First-principles data

- ordered Si0.5Ge0.5 in Cm, monoclinic, arsenic-on-germanium substitution (site 5 of 5), 1/15 substitution: PET-OMat-S (machine-learned potential) substitution energy 0.3 eV
- B1 PbS, (001) surface, d_slab = 5.9 Å: DFT-PBEsol ionisation energy 4.4 eV [expt.: PbS (Fm-3m): ionisation energy 5 eV (photoemission threshold)]
- ordered K2Se1.5S1.5 in P1, triclinic: PET-MAD-S 1.6 (machine-learned potential) ΔHf -1.0 eV/atom
- WTeS in C2/m, monoclinic, two-dimensional crystal, 2 layers thick: PBE+D3(BJ) cleavage energy 0.6 J m⁻²
- HfTaN2 in P-6m2, hexagonal, neutral interstitial nitrogen, 36-atom simulation cell: DFT-r2SCAN density of states N(E) averaged over approximately EF ± 0.4 eV 0.288 states/eV per atom
- GaTeCl in Pnnm, orthorhombic, two-dimensional crystal, 1-layer slab: PBE+D3(BJ) ionisation energy 6.6 eV
- LiZnPTe3Se in P1, triclinic: DFT-PBEsol ΔHf -0.3 eV/atom
- Ti3Ta3Al2C4 in P-3m1, trigonal: DFT-PBEsol unit-cell edge length a 3.077 angstrom, c-axis lattice parameter 18.62 angstrom
- PbSi11 in P3m1, B substituting for Si (site 5 of 11), 1 in 44: DFT-PBE (remark: doubtful: it includes the strain energy of another functional's geometry) substitution energy 0.4 eV
- Al3AsSb2 in P3m1, Se substituting for Sb (site 1 of 4), 1 in 12: DFT-r2SCAN unit-cell edge length a 4.239 angstrom, c-axis lattice parameter 20.86 angstrom, doped-site bond distance d_avg, averaged over the 4 nearest neighbours 2.578 angstrom, relative change in volume per atom -0.684 %
- GeSi2 in P3m1, trigonal, arsenic-on-silicon substitution (next to 4 Si), 1/36 substitution: DFT-PBEsol unit-cell edge length a 3.899 angstrom, c-axis lattice parameter 9.498 angstrom, doped-site bond distance d_avg, averaged over the 4 nearest neighbours 2.443 angstrom, relative change in volume per atom 0.028 %
- ordered CoAgSi1.5Ge0.5 in Pm, monoclinic: PET-OMat-S (machine-learned potential) ΔHf -0.1 eV/atom
- SnBi2Te4, two-dimensional crystal: DFT-PBE ionisation energy 5.2 eV
- Ni2AlAs in Pmn21, orthorhombic, zinc-on-aluminum substitution, ε_biaxial = -0.8%, strain plane (001) in the ordered-cell basis, Zn doping level 25%: DFT-PBE density of states N(E) averaged over approximately EF ± 0.4 eV 0.379 states/eV per atom
- Na3AlP2 in C2/c, monoclinic, neutral aluminum monovacancy, 24-atom simulation cell: DFT-PBEsol average nearest-neighbor outward relaxation at the defect site 0.119 angstrom, max. displacement of host atoms 0.317 angstrom
- TiMoIr3Co3 in Pm, monoclinic: DFT-PBE unit-cell edge length a 5.331 angstrom, b 4.263 angstrom, c-axis lattice parameter 5.338 angstrom, lattice parameter β (conventional cell) 119.7 degrees
- H2CoO2 in P-3m1, trigonal, two-dimensional crystal, 3 layers thick: rev-vdW-DF2 spin polarization around the Fermi energy -99.83 %, highest spin moment of any atom 2.611 Bohr magnetons
- CuAuSn in I4/mmm, tetragonal: SevenNet-l3i5 (machine-learned potential) mean atomic volume 19 A^3/atom
- CdAl5 in P2/m, monoclinic, (001) surface, d_slab = 7.2 Å: PET-OMAD-S (machine-learned potential) surface energy σ 0.9 J m⁻²
- ordered MgGe0.5Si0.5O3 in R3, rhombohedral, neutral germanium monovacancy, 40-atom simulation cell: DFT-PBEsol net μ_spin per cell 4 Bohr magnetons, highest spin moment of any atom 0.340 Bohr magnetons
- TiVO4 in P-421m, tetragonal, (100) surface, d_slab = 9.1 Å: DFT-PBEsol highest spin moment of any atom 1.349 Bohr magnetons
- Hf3CN2 in C2/m, monoclinic, (100) surface, d_slab = 9.7 Å: DFT-PBE ⟨dNN⟩ 2.211 angstrom, film thickness (nucleus to nucleus) 7.974 angstrom, minimum interatomic distance 2.172 angstrom
- α-GaN, (10-10) surface, d_slab = 8.4 Å: DFT-r2SCAN (remark: doubtful: it includes the strain energy of another functional's geometry) surface energy σ 1.8 J m⁻²
- orthorhombic GeS in Pnma, orthorhombic, two-dimensional crystal, 1-layer slab: HSE06@PBE calculated E_gap 2.4 eV [expt.: GeS (Pnma): band gap 1.6 eV (nanostructure, 60 layers, absorption edge)]